At the GGA-PBE level, β-Co shows a c12 of 184.8 GPa, a c44 of 144.5 GPa, a largest single-site spin moment (m_max) of 1.705 μ_B, a VRH Poisson's ratio of 0.304, a longitudinal acoustic velocity (polycrystalline average) of 6.320 km s⁻¹ and a polycrystalline shear wave velocity of 3.351 km s⁻¹. In the lab, Co (Fm-3m) shows a C12 of 160 GPa (298 K), a C44 of 92 GPa (298 K) and a Poisson's ratio of 0.337 (β (fcc), 298 K). In the lab, Co (P63/mmc) shows a longitudinal speed of sound of 5.73 km/s (298 K) and a transverse speed of sound of 3.04 km/s (polycrystal). In the lab, Co (cubic close-packed (fcc), nanocrystalline, Fm-3m) shows an ordered moment of 1.8 μB (film, 21.6 nm, for Co, 300 K, SQUID magnetometry).
At the r²SCAN level, Ni in Fm-3m shows a c12 of 170.3 GPa, a c44 of 146.4 GPa, a largest single-site spin moment (m_max) of 0.834 μ_B, a VRH Poisson's ratio of 0.285, a longitudinal acoustic velocity (polycrystalline average) of 6.245 km s⁻¹ and a polycrystalline shear wave velocity of 3.421 km s⁻¹. In experiments on it, the C12 is 154.9 GPa (single crystal, 300 K), the C44 is 125 GPa (cubic, single crystal, 298 K), the ordered moment is 0.6 μB (for Ni, reduced to saturation at 0 K), the Poisson's ratio is 0.312 (fcc), the longitudinal speed of sound is 5.6 km/s (approximate) and the transverse speed of sound is 2.96 km/s (polycrystal, 293 K).
According to DFT-LDA, Fe in Im-3m, no. 229 has a c12 of 195.2 GPa, a c44 of 152.9 GPa and a largest single-site spin moment (m_max) of 1.945 μ_B. As measured, it has a C12 of 136 GPa (bcc, single crystal, 298 K), a C44 of 116 GPa (α (ferrite), single crystal) and an ordered moment of 2.2 μB (for Fe, neutron scattering).